{"formula": "ZrAuIn", "sg": "P63mc", "case": "(11-20) surface, 4.6 Å film", "xc": "PET-OMAD-S (machine-learned potential)", "surface energy [J/m²]": 1.24}
{"formula": "K3BP2", "sg": "C2/c", "case": "Se substituting for P, 1 in 8", "xc": "PBEsol", "calculated widest gap near the Fermi level [eV]": 1.106, "calculated gap between filled and empty levels [eV]": 0.115}
{"formula": "IrCoGa2", "sg": "P4/mmm, No. 123", "xc": "PBEsol", "formation energy [eV per atom]": -0.36}
{"formula": "zinc-blende indium phosphide(1 1 0) surface", "sg": "F-43m, No. 216", "case": "18.7 Å thick film", "xc": "LDA", "electron affinity [eV]": 4.58, "expt.": "electron affinity 4.4 eV ((110) face, derived from the photoelectric threshold)"}
{"formula": "YMn2B2", "sg": "I4/mmm, No. 139", "case": "substitutional carbon on the boron site, sublattice concentration 1/10", "xc": "r²SCAN+rVV10", "substitution energy [eV]": 0.17}
{"formula": "NbS", "sg": "P3m1", "case": "Zn substituting for Nb, 1 in 18", "xc": "HSE06", "density of states within about 0.4 eV of the Fermi level [states/eV per atom]": 0.507}
{"formula": "Ti2VPd9", "sg": "P4/mmm, No. 123", "case": "neutral vacant palladium site (site 1 of 4), 48-atom cell, chemical potentials of the pure elements", "xc": "PET-OMat-S (machine-learned potential)", "formation energy [eV]": 2.10}
{"formula": "Ag2Cu3Al2", "sg": "R3m, No. 160", "case": "neutral silver-on-aluminum antisite defect (next to 6 Al and 6 Cu), 28-atom cell, chemical potentials of the pure elements", "xc": "PBEsol", "formation energy [eV]": 0.28}
{"formula": "Ta5Mo(1 0 0) surface", "sg": "C2/m, No. 12", "case": "19.6 Å thick film", "xc": "r²SCAN+SOC", "work function [eV]": 3.80}
{"formula": "cubic calcium metasilicate perovskite", "case": "substitutional palladium on the calcium site, x_Pd = 25%", "xc": "GW (G0W0 from r²SCAN)", "remark": "doubtful: the cells may differ in a second way, such as a distortion that only some of them made, so their differences needn't come from the stated change", "calculated widest gap near the Fermi level [eV]": 3.120, "calculated gap between filled and empty levels [eV]": 3.120}
{"formula": "SrCa2YSe4", "sg": "P2/m", "case": "neutral Ca vacancy (site 2 of 2), 32-atom cell, from the pure elements", "xc": "r²SCAN+D3(BJ)", "formation energy [eV]": 2.22}
{"formula": "B2PAs", "sg": "I-42d", "case": "(110) surface, 8.2 Å film", "xc": "PBEsol", "surface energy [J/m²]": 1.94}
{"formula": "BaMn3As3", "sg": "P63/m", "case": "(0001) surface, 4.1 Å film", "xc": "PBEsol+DMFT", "largest lasting moment of a d shell in the paramagnet [μB]": 0.660, "largest instantaneous moment of a d shell [μB]": 2.141}
{"formula": "UAuSn(11-20) surface", "sg": "P63/mmc, No. 194", "case": "7.5 Å thick film", "xc": "PBEsol", "density of states within about 0.2 eV of the Fermi level [states/eV per atom]": 1.472, "spin polarisation near the Fermi level [%]": 63.60, "largest spin moment on one atom [μB]": 2.446}
{"formula": "Ca4YIn5", "sg": "P4/mmm, No. 123", "xc": "r²SCAN+D3(BJ)+SOC", "density of states within about 0.2 eV of the Fermi level [states/eV per atom]": 0.429}
{"formula": "Sc6NiGa5(0 1 0) surface", "sg": "Cmmm, No. 65", "case": "6.9 Å thick film", "xc": "BEEF-vdW", "density of states within about 0.2 eV of the Fermi level [states/eV per atom]": 0.930}
{"formula": "filled skutterudite ThPt4Ge12", "case": "substitutional gold on the platinum site, sublattice concentration 1/8", "xc": "optB88-vdW", "remark": "doubtful: it includes the strain energy of another functional's geometry", "substitution energy [eV]": 1.02}
{"formula": "CsBeF3(1 0 0) surface", "sg": "P212121, No. 19", "case": "4.8 Å thick film", "xc": "r2SCAN", "electron affinity [eV]": 0.31}
{"formula": "V8Pt(1 0 1) surface", "sg": "I4/mmm, No. 139", "case": "5.7 Å thick film", "xc": "PET-OMat-S (machine-learned potential)", "surface energy [J/m²]": 2.60}
{"formula": "Zr4SnSe10", "sg": "C2/m, No. 12", "xc": "HSE12s", "calculated band gap [eV]": 0.89}
{"formula": "B2 nickel monoaluminide", "xc": "r2SCAN", "density of states within about 0.4 eV of the Fermi level [states/eV per atom]": 0.419}
{"formula": "Sc2Si3(1 0 0) surface", "sg": "Fdd2, No. 43", "case": "9.0 Å thick film", "xc": "HSE06", "work function [eV]": 3.55}
{"formula": "LaAu2GaSn", "sg": "P4/nmm", "case": "(100) surface, 4.5 Å film", "xc": "LDA", "work function [eV]": 3.92}
{"formula": "La5Si2Te", "sg": "Fmmm", "case": "neutral La vacancy (3-fold site), 32-atom cell, from the pure elements", "xc": "PBEsol+D3(BJ)", "remark": "doubtful: it includes the strain energy of another functional's geometry", "formation energy [eV]": 2.14}